DFT results

compound & space group & system & method & remark & result & measured \\
\hline
TiNbO4 & No. 14 & (001) surface, 7.6 Å film & MACE-MPA-0 (machine-learned potential) & - & γ_surf 0.80 J/m2 & - \\
orthorhombic lithium gallium sulfide & - & (100) surface, 9.8 Å film & HSE06@PBE & - & electron affinity 3.21 eV & - \\
fluorite-type lutetium dihydride & - & neutral C interstitial, 24-atom cell, H-rich & DFT-PBEsol & - & defect formation energy 1.55 eV & - \\
BaSnF4 & P4/nmm & sheet, 1 layer & PBE+D3(BJ) & - & ionisation energy 5.57 eV & - \\
Cd12S10TeSe & No. 1 & - & DFT-PBEsol & - & formation enthalpy -0.59 eV per atom & - \\
CsAgCl2 & No. 129 & - & PBE+D3(BJ) & - & atomic volume 31.8 A^3/atom & CsAgCl2 (Cmcm): volume = 29.84 Å³/atom (diffraction) \\
Si4C3Ge & No. 25 & Al at the Si position (next to 2 C), 1 in 16 & rev-vdW-DF2 & - & average DOS within approximately ±0.4 eV of the Fermi level 0.072 states/eV per atom & - \\
Pt4GeSi & No. 12 & neutral Pt on the Ge site, 24-atom cell, from the pure elements & DFT-PBE & doubtful: it includes the strain energy of another functional's geometry & defect formation energy 2.38 eV & - \\
indium monotelluride (InTe) & No. 139 & P at the Te position, under +1% of biaxial strain in the (001) plane, 25% P & DFT (LDA) & - & unit-cell edge length a 4.341 angstrom; lattice parameter c 5.775 angstrom; mean distance between the dopant and its 6 nearest neighbours 2.942 angstrom; ΔV/V (per-atom volumes) -4.910 % & - \\
FeCoNi & No. 107 & (100) surface, 5.0 Å film & DFT (LDA) & doubtful: it includes the strain energy of another functional's geometry & γ_surf 3.27 J/m2 & - \\
Ti3Pt3Ge2Si & No. 156 & - & DFT-PBEsol & doubtful: it includes the strain energy of another functional's geometry & formation enthalpy -0.89 eV per atom & - \\
LiLa4AuO8 & Cmmm & Ba substituting for La (site 2 of 2), 1 in 8 & MS2 & doubtful & total spin moment ms of the cell 0.995 μ_B & - \\
Ni3Al4 & No. 12 & - & vdW-DF-cx & doubtful: it includes the strain energy of another functional's geometry & formation enthalpy -0.37 eV per atom & - \\
diamond-cubic Ge & Fd-3m & neutral Ge interstitial, 32-atom cell & DFT-PBEsol & - & computed E_LUMO − E_HOMO 0.000 eV & - \\
SnSi7 & Amm2 & neutral Si-on-Sn antisite, 32-atom cell & DFT-PBEsol & - & average outward breathing displacement of the defect's nearest neighbours -0.167 angstrom; maximum displacement of a host atom from its unrelaxed position 0.181 angstrom & - \\
AuAg3 & No. 194 & - & DFT-PBEsol & - & atomic volume 16.7 A^3/atom & - \\
Al5PAs3Sb & No. 44 & (010) surface, 6.1 Å film & DFT-r2SCAN & doubtful: it includes the strain energy of another functional's geometry & γ_surf 0.87 J/m2 & - \\
W2MoS6 & No. 8 & - & PBE+D3(BJ) & - & average spacing between neighboring layers 6.026 angstrom & - \\
NbSiAs & No. 129 & (100) surface, 7.0 Å film & DFT (LDA) & - & computed bandgap 0.00 eV & bulk NbSiAs (PbFCl type, P4/nmm): band gap = 0 eV (a metal, no gap) \\
InGaS3 & No. 155 & (10-10) surface, 5.5 Å film & HSE06@PBE & - & electron affinity 4.09 eV & - \\
SnGe6Si & No. 156 & Ga at the Sn position, 1 in 4 & DFT-PBE & doubtful: it includes the strain energy of another functional's geometry & ΔE_sub -0.42 eV & - \\
Ba2SrTi3O9 & No. 156 & Bi at the Ti position (site 3 of 3), 1 in 6 & DFT-PBE & - & unit-cell edge length a 5.767 angstrom; lattice parameter c 7.181 angstrom; mean distance between the dopant and its 3 nearest neighbours 2.156 angstrom; ΔV/V (per-atom volumes) 5.099 % & - \\
Li4SnGe3N4O4 & No. 1 & - & MACE-MPA-0 (machine-learned potential) & - & polycrystalline shear modulus in the Voigt-Reuss-Hill approximation 51.44 GPa; polycrystalline Young's modulus (Hill) 125.9 GPa; maximum phonon frequency at Γ (simulation cell) 732.9 cm^-1; mixing energy relative to LiSnNO and LiGeNO in the Pca21 structure 2.034 meV per atom; νH 0.224; longitudinal sound velocity vl (polycrystalline) 5.857 km s⁻¹ & - \\
VNbO4 & No. 109 & (110) surface, 7.0 Å film & DFT-PBEsol & doubtful & workfunction 5.27 eV & - \\
In2TeSe & Pmn21 & sheet, 2 layers & rev-vdW-DF2 & - & electron affinity 4.67 eV & - \\
HfSnSi2O8 & Immm & - & DFT (LDA) & - & harmonic average of the effective mass of holes over crystal directions 1.528 m_e & - \\
Pd2GeSi & No. 123 & - & DFT-PBE & - & unit-cell edge length a 2.991 angstrom; lattice parameter c 6.927 angstrom; ρ 8.401 g/cm³; mean distance to the closest neighbouring atom 2.652 angstrom; smallest interatomic separation 2.560 angstrom & - \\
ZrOSe & P4/nmm & (100) surface, 3.6 Å film & DFT-PBE & - & computed bandgap 1.29 eV & - \\
FeI2 & P-3m1 & - & DFT (LDA) & - & total magnetic moment per atom 1.33 Bohr magnetons per atom & - \\
Ge5STe4 & Cm & - & DFT-PBE & doubtful: it includes the strain energy of another functional's geometry & formation enthalpy -0.08 eV per atom & - \\
IrCo & - & (001) film, about 9 Å thick ({311} on the underlying cubic axes), with Al for the outermost Ir & DFT-PBEsol & - & workfunction 4.36 eV & - \\
In4Te2SeS & Cm & - & PET-MAD-S 1.6+D3(BJ) (machine-learned potential) & - & formation enthalpy -0.56 eV per atom & - \\